Simulation summary

Crystal  Space group  System  Method  Remark  Result  experiment
ordered Hg<sub>0.5</sub>Mg<sub>0.5</sub>S  R3m  -  DFT (LDA)  -  direction-averaged hole mass m<sub>h</sub> (harmonic mean) 0.243 m0; Voigt–Reuss–Hill shear modulus 16.63 GPa; Young's modulus E in the Hill approximation 45.88 GPa; C<sub>11</sub> 94.65 GPa; C<sub>12</sub> 55.16 GPa  -
Ca-Mg-Bi compound CaMg<sub>2</sub>Bi<sub>2</sub>  P-3m1  -  DFT (LDA)  -  direction-averaged hole mass m<sub>h</sub> (harmonic mean) 0.114 m0  hole mass = 0.46 m_e (single crystal, density-of-states mass from room-temperature Seebeck and Hall data)
beta-Li<sub>3</sub>N  -  -  DFT-PBEsol  -  direction-averaged hole mass m<sub>h</sub> (harmonic mean) 1.150 m0; Voigt–Reuss–Hill shear modulus 48.50 GPa; Young's modulus E in the Hill approximation 118.1 GPa; C<sub>11</sub> 135.1 GPa; C<sub>12</sub> 53.12 GPa  -
ordered CaSe<sub>0.75</sub>S<sub>0.25</sub>  Pm-3m  -  DFT-PBE  -  direction-averaged hole mass m<sub>h</sub> (harmonic mean) 0.415 m0; energy of mixing ΔE<sub>mix</sub> (reference states: CaS and CaSe, both in space group Fm-3m) 12.18 meV/atom  -
ordered K<sub>0.25</sub>Li<sub>0.75</sub>Br  Pm-3m  -  DFT-PBEsol  -  direction-averaged hole mass m<sub>h</sub> (harmonic mean) 0.920 m0; Voigt–Reuss–Hill shear modulus 13.10 GPa; Young's modulus E in the Hill approximation 33.01 GPa; maximum phonon frequency at Γ (simulation cell) 236.6 cm⁻¹; Poisson's ratio from the Hill-averaged bulk and shear moduli 0.260; v<sub>L</sub> (polycrystal) 3.574 km s⁻¹  -
Li2O  Fm-3m  -  DFT-PBEsol  -  direction-averaged hole mass m<sub>h</sub> (harmonic mean) 1.333 m0  -
YSc<sub>2</sub>InN<sub>4</sub> (yttrium scandium indium nitride)  Cmmm  -  DFT-PBEsol  doubtful  direction-averaged hole mass m<sub>h</sub> (harmonic mean) 0.414 m0  -
Sc<sub>2</sub>InAlN<sub>4</sub> (scandium indium aluminum nitride)  Cmmm  -  mBJ  -  direction-averaged hole mass m<sub>h</sub> (harmonic mean) 0.436 m0  -
zinc-blende CdTe  F-43m  (001) in-plane biaxial strain of +0.5%  PBE+SOC  -  direction-averaged hole mass m<sub>h</sub> (harmonic mean) 0.099 m0  unstrained CdTe (F-43m): hole mass = 0.72 m_e
zinc-blende InP  F-43m  -1.2% uniaxial strain along [110]  DFT-PBEsol  -  direction-averaged hole mass m<sub>h</sub> (harmonic mean) 0.112 m0; Voigt–Reuss–Hill shear modulus 32.25 GPa; Young's modulus E in the Hill approximation 83.66 GPa; energy relative to the unstrained structure 1.093 meV/atom; applied uniaxial stress (σ > 0 for tension) -1.113 GPa  unstrained InP (F-43m): hole mass = 0.64 m_e; unstrained InP (zincblende, F-43m): shear modulus = 36.5 GPa (isotropic polycrystal average), Young's modulus = 93.8 GPa (isotropic polycrystal average)
BeMgZnTe<sub>3</sub> (beryllium magnesium zinc telluride)  P3m1  -  DFT-PBEsol  -  direction-averaged hole mass m<sub>h</sub> (harmonic mean) 0.315 m0; Voigt–Reuss–Hill shear modulus 20.18 GPa; Young's modulus E in the Hill approximation 52.93 GPa; C<sub>11</sub> 76.80 GPa; C<sub>12</sub> 30.83 GPa  -
BAlP<sub>2</sub>  P3m1  -  DFT (LDA)  doubtful: the gap is so narrow that the bands may be inverted  direction-averaged hole mass m<sub>h</sub> (harmonic mean) 0.413 m0  -
ordered In<sub>0.5</sub>Al<sub>0.5</sub>P  P3m1  (0001) in-plane biaxial strain of -0.8%  GLLB-SC  -  direction-averaged hole mass m<sub>h</sub> (harmonic mean) 0.361 m0  -
rutile SnO<sub>2</sub>  P4<sub>2</sub>/mnm  -  DFT-PBE  -  direction-averaged hole mass m<sub>h</sub> (harmonic mean) 1.479 m0  -
half-Heusler TiNiGe  F-43m  -  AM05  -  direction-averaged hole mass m<sub>h</sub> (harmonic mean) 0.879 m0  -
ScInN2  R3m  -  DFT-PBE  -  direction-averaged hole mass m<sub>h</sub> (harmonic mean) 0.925 m0  -